Simulation summary

At the revPBE level, a (111) film of AlCu3 (about 8 Å thick, with Fe for the outermost Al) shows a magnetic moment per atom of 0.4 μB per atom.
According to r²SCAN, Be$_{3}$Mn (space group Pm-3m) has a magnetic moment per atom of 0.3 μB per atom.
According to LDA, a Mn$_{2}$GaSi(100) slab (space group Pmn2$_{1}$) (7.7 Å thin film) has a magnetic moment per atom of 1.2 μB per atom.
According to LDA, a (110) film of CoSi (about 10 Å thick, with Ni for the outermost Co) has a magnetic moment per atom of 0.0 μB per atom.
At the LDA level, a (100) film of NiPt (about 9 Å thick ({111} on the underlying cubic axes), with Pd for the outermost Pt) shows a magnetic moment per atom of 0.5 μB per atom.
At the PBE+D3(BJ) level, a Ce$_{2}$O$_{2}$Te(101) slab (space group I4/mmm) (3.9 Å thin film) shows a magnetic moment per atom of 0.4 μB per atom.
According to vdW-DF-cx, TiIrBr6 (space group C2/c) has a magnetic moment per atom of 0.1 μB per atom.
According to PBE, the (001) surface of Li2MnCoAs2 (space group P-4m2) (6.2 Å film) (remark: doubtful) has a magnetic moment per atom of 0.3 μB per atom.
According to WC, FeNi (space group Pm-3m) has a magnetic moment per atom of 1.7 μB per atom. Measurements on FeNi (alloy, Fm-3m) find a saturation moment per atom of 1.64 μB (magnetic induction).
According to LDA, a NiAs-type CrSb(10-10) slab (3.4 Å thin film) has a magnetic moment per atom of 1.6 μB per atom.
At the r²SCAN level, the (100) surface of Fe2AlB2 (space group Cmmm) (4.3 Å film) shows a magnetic moment per atom of 0.8 μB per atom.
At the LDA level, a (110)-oriented slab of ScVSi$_{4}$ (about 8 Å thick, orientation given in the ordered crystal's axes, with yttrium in place of the outermost scandium) (remark: doubtful: the cells may differ in a second way, such as a distortion that only some of them made, so their differences needn't come from the stated change) shows a magnetic moment per atom of 0.0 μB per atom.